Calculated properties

Compound	Symmetry	Case	Theory	Remark	Result	measured
fluorite-type iron disilicide	-	(110) surface, thickness t = 3.8 Å	TM	-	work function 4.7 eV	FeSi2 (Cmce): work function 4.7 eV (film, ultraviolet photoelectron spectroscopy)
Zn5S4Te	I-4, tetragonal	(100) surface, thickness t = 4.3 Å	r2SCAN+D3(BJ)	-	surface energy 0.9 J/m²	-
BePbSb2	I-42d	-	PBEsol	-	volume 29 Å³ per atom	-
Al2In2NPAs2	Pmm2, orthorhombic	-	PET-OMAD-S (machine-learned potential)	-	formation energy -0.3 eV per atom	-
Pt5Se8Te2	P-3m1	neutral Pt vacancy (site 2 of 3), 45-atom cell	r2SCAN+D3(BJ)	-	density of states within about 0.4 eV of the Fermi level 0.247 states/eV per atom	-
Ta7Nb	I4/mmm, tetragonal	(100) surface, thickness t = 4.6 Å	PBEsol	-	surface energy 2.6 J/m²	-
FeNb2TeS5	Cm, monoclinic	-	HSE06	-	largest spin moment on one atom 2.625 μB	-
Ba2Pt5Cu5	Pmmm, orthorhombic	neutral Pt vacancy defect (next to 4 Cu and 4 Pt), supercell of 24 atoms	vdW-DF3-opt2	-	density of states within about 0.4 eV of the Fermi level 0.386 states/eV per atom	-
Pt5S4Se5Te	P3m1, trigonal	neutral S antisite on the Se site (site 4 of 5), 45-site supercell, all Δμ = 0 relative to the elemental phases	rVV10	-	formation energy -0.2 eV	-
TiTaMo2	Cmcm	(010) surface, 8.9 Å film	r2SCAN	-	surface energy 2.5 J/m²	-
sodium metathioborate	R-3c, rhombohedral	As substitutional on S (2-fold site), site fraction 1/24	r2SCAN0	doubtful	calculated widest gap near the Fermi level 2.317 eV	-
Ta3Nb3Pt2	R32	(10-10) surface, 8.4 Å film	HSE03	-	work function 4.0 eV	-
CrFeNi6	P4/mmm, tetragonal	neutral Ni antisite on the Fe site, supercell of 32 atoms	PBEsol	-	density of states within about 0.4 eV of the Fermi level 1.278 states/eV per atom; spin polarisation near the Fermi level 4.44 %; net spin moment of the cell 21.47 μB; largest spin moment on one atom 2.949 μB	-
TaNi3	-	(0001) film, about 13 Å thick, with Cu for the outermost Ni	PBEsol	-	work function 4.7 eV	-
Si5C	P2/m	Ga substituting for Si (site 3 of 5), 1 in 20	r2SCAN	-	substitution energy 0.5 eV	-
NbNiSi2	P4/nmm, tetragonal	-	SOGGA	-	volume 13 Å³ per atom	-
Pd3AuTe8	C2/m, monoclinic	neutral Te antisite on the Pd site (site 1 of 2), 36-site supercell, all Δμ = 0 relative to the elemental phases	r2SCAN	-	formation energy 1.6 eV	-
CoAsS	Pca21	(010) surface, 16.5 Å film	HSEsol	doubtful: it includes the strain energy of another functional's geometry	surface energy 1.6 J/m²	-
Co6Ni3Cu	Amm2, orthorhombic	-	SevenNet-0 (machine-learned potential)	-	lowest optical phonon at the zone centre (negative if imaginary) 122.6 cm⁻¹	-
1T-cobalt diselenide	-	atomically thin sheet, number of layers: 1	rVV10	-	cleavage energy 0.8 J/m²	-
InAl5P4Sb2	P3m1	Ge substituting for Sb (next to 1 Al and 3 In), 1 in 6	HSE06	doubtful: it includes the strain energy of another functional's geometry	substitution energy 0.0 eV	-
CZGeSe	Fmm2, orthorhombic	-	PBEsol	-	volume 21 Å³ per atom	Cu2ZnGeSe4 (I-42m): volume 21.73 Å³/atom (diffraction)
Ag3PSe4	Pmn2_1, orthorhombic	(100) surface, thickness t = 11.8 Å	HLE17	-	ionization energy 6.6 eV	-
SrLa5Ag6	-	thin (010)-oriented layer, approximately 8 Å thick, {110} in cubic notation, with magnesium replacing the outermost silver	vdW-DF-cx	doubtful	density of states within about 0.2 eV of the Fermi level 1.318 states/eV per atom	-
NpSbSe	P4/nmm, tetragonal	neutral Sb self-interstitial, supercell of 24 atoms	HSE06	-	density of states within about 0.4 eV of the Fermi level 0.218 states/eV per atom; spin polarisation near the Fermi level 11.64 %; net spin moment of the cell 31.06 μB; largest spin moment on one atom 3.686 μB	-
TiMnCoGe	F-43m	Sb substituting for Ge, 1 in 8	r2SCAN	-	lattice constant a 5.805 Å; mean distance from the doped site to its 8 nearest neighbours 2.557 Å; change in volume per atom 1.725 %	-
CoAuSn4	P4/mmm, tetragonal	(101) surface, thickness t = 3.7 Å	HSE06	-	work function 4.3 eV	-
FeCoTe4	P2/m	sheet, 1 layer	HSE12	-	largest spin moment on one atom 3.526 μB	-
NaCdSbS3	C2/c, monoclinic	(110) surface, thickness t = 8.5 Å	SOGGA	-	calculated smallest direct gap 0.478 eV	-
Co3PdNi2	P-6m2	(11-20) surface, 7.6 Å film	HSE06	doubtful: the run may have ended in a false, metastable or unconverged electronic or spin state	work function 4.2 eV	-
Y3NbRu4	P4/mmm	neutral Ru-on-Nb antisite, 32-atom cell, from the pure elements	PBEsol	-	formation energy 2.4 eV	-
InGaAl2O6	R3m, rhombohedral	Si substitutional on In, site fraction 1/4	r2SCAN	-	lattice constant a 3.131 Å; lattice constant c 35.63 Å; mean distance from the doped site to its 6 nearest neighbours 1.839 Å; change in volume per atom -2.070 %	-